Q: What does PBEsol give for tetragonal C2Hf2NNb2P (I4/mmm)?
A: The incompressibility is 244 GPa.

Q: What does r2SCAN give for rhombohedral ordered Hg0.5Mg0.5Te(11-20) (R3m) (thickness t = 9.2 Å)?
A: The CBM depth below vacuum is 3.96 eV.

Task: estimate the EAM (force field) result for trigonal AgCu(11-20) (P3m1) (thickness t = 5.5 Å).
Answer: surface energy per unit area 1.11 J m-2

Task: estimate the PBEsol result for B20 nickel monosilicide(001) (P213) (thickness t = 8.9 Å).
Answer: surface energy per unit area 1.08 J m-2

Task: estimate the PBE+D3(BJ) result for BiSb3Se4Te2 (Pm) (remark: doubtful: the gap is so narrow that the bands may be inverted).
Answer: CBM effective mass 0.12 m₀

Q: What does PET-MAD-S 1.6 (machine-learned potential) give for a neutral Zr vacancy (next to 6 N) in Zr2CN (P4/mmm) (48-atom cell, from the pure elements)?
A: The E_form is 3.20 eV.

Q: What does PBEsol give for the (11-20) surface of InGaNAs (P3m1) (5.6 Å film) (remark: doubtful: it includes the strain energy of another functional's geometry)?
A: The surface energy per unit area is 0.25 J m-2.

Q: What does r2SCAN give for trigonal B2NP(11-20) (P3m1) (thickness t = 8.6 Å)?
A: The theoretical band-gap energy is 1.05 eV.

Q: What does PET-OMat-S (machine-learned potential) give for trigonal CNbV (P3m1)?
A: The lowest zone-center optical phonon frequency (negative if imaginary) is 183.9 1/cm.

Q: What does PBE give for the (001) surface of W2Mo (I4/mmm) (4.7 Å film)?
A: The work function Φ is 3.44 eV.

Experiment gives V (Im-3m) a volume of 13.72 Å³/atom (diffraction).
Task: estimate the EAM (force field) result for bcc vanadium.
Answer: cell volume per atom 13.9 A^3/atom

Q: What does PET-OMat-S (machine-learned potential) give for the (010) surface of InGaN2 (Cm) (8.4 Å film)?
A: The surface energy per unit area is 1.33 J m-2.

Task: estimate the HSEsol result for tetragonal ordered Mg0.4Cd0.2Hg0.4S(100) (I-4m2) (thickness t = 6.1 Å) (remark: doubtful: the cells may differ in a second way, such as a distortion that only some of them made, so their differences needn't come from the stated change).
Answer: CBM depth below vacuum 3.89 eV

Q: What does PBE+D3 give for I substituting for Se in tetradymite-type Sb2SeTe2 (R-3m) (25% I)?
A: The theoretical energy separation between the highest filled and lowest empty states is 0.000 eV.

Task: estimate the PBEsol result for Al substituting for Cu in CuCr2Se4 (I41/amd) (1 in 4).
Answer: unit-cell parameter a 7.276 Å, c-axis lattice parameter 10.28 Å, mean distance between the dopant and its 4 nearest neighbours 2.397 Å and lattice volume change on a per-atom basis 2.186 %

Task: estimate the r2SCAN result for a neutral Ta-on-Mo antisite in a sheet of TaMoS4 (36-atom cell).
Answer: work function Φ 6.09 eV